Calculations on the BaAg2SnSe4 (010) surface (space group No. 23) (3.9 Å thick) with r2SCAN+rVV10 yield an electron affinity (EA) of 3.86 eV.
Calculations on the rock-salt KCl (001) surface (6.2 Å thick) with r²SCAN yield an ionization potential of 6.55 eV. As measured, KCl (Fm-3m) has an ionisation energy of 8.72 eV (photoelectric threshold).
With HSE, we obtain for Pb substituting for Sc in ScGaZnO4 (space group R3m) (1 in 4) (remark: doubtful) a net magnetic moment of the simulation cell (spin only) of 0.500 μB and a highest spin magnetic moment among all atomic sites of 0.120 μB.
With GGA-PBEsol, we obtain for a free-standing 2D crystal of HfPt2S6 (space group No. 162) (1-layer) (remark: doubtful: it includes the strain energy of another functional's geometry) an enthalpy of formation of -0.80 eV/atom.
Calculations on the ZnSnSb2 (110) surface (space group No. 122) (4.4 Å thick) with r²SCAN yield an ionization potential of 4.98 eV.
With GGA-PBEsol, we obtain for YInGa3Al3N8 (space group No. 6) (remark: doubtful) a hole effective mass (harmonic mean over directions) of 1.135 m0.
Calculations on I substituting for Te in C2As2Te (space group P-3m1) (1 in 7) with r2SCAN+D3(BJ) yield a length of lattice vector a of 3.160 Å, a lattice constant c of 9.492 Å, an average distance from the impurity site to the 2 nearest atoms of 2.413 Å and an atomic volume change ΔΩ/Ω_0 of 0.497 %.
Calculations on L11 PtCu (space group No. 166) with EAM (force field) yield an atomic volume of 12.8 Å3/atom.
Calculations on Hg substituting for In (site 2 of 5) in In5As3Sb2 (space group Cm) (10% Hg) with LDA yield a calculated highest occupied to lowest unoccupied eigenvalue gap of 0.000 eV.
With GGA-PBE, we obtain for WZ InAs an atomic volume of 29.4 Å3/atom. In the lab, InAs (F-43m) shows a volume of 27.79 Å³/atom (diffraction).
Calculations on a free-standing 2D crystal of AlScO3 (space group No. 156) (thickness of 4 layers) with MACE-MPA-0+D3(BJ) (machine-learned potential) yield a cleaving energy of 1.25 J/m^2.
With r²SCAN, we obtain for the ordered Zn0.5Hg0.5S0.5Te0.5 (11-20) surface (space group No. 156) (8.6 Å thick) an average nearest-neighbour interatomic distance of 2.416 Å, a height difference between the highest and lowest nuclei in the film of 6.943 Å and a closest atom–atom distance of 2.243 Å.
Calculations on a neutral Te vacancy in rock-salt SnTe (space group Fm-3m) (32-atom cell, Te-rich) with LDA yield an E_form of 2.05 eV.
Calculations on a Va_Cu^{0} center in Cu2CdSnO4 (space group No. 149) (24-atom supercell) with r²SCAN (remark: doubtful) yield a density of states N(E) averaged over approximately E_F ± 0.4 eV of 0.275 states/eV per atom.
With GGA-PBEsol, we obtain for the ordered Zr0.5Hf0.5Si (010) surface (space group No. 11) (7.5 Å thick) a calculated electronic band gap of 0.00 eV.
Calculations on an In_Si center (next to 3 C) in CSi3 (space group No. 160) (1 of 21 replaced) with revPBE (remark: doubtful: it includes the strain energy of another functional's geometry) yield a substitution energy E_sub of -0.39 eV.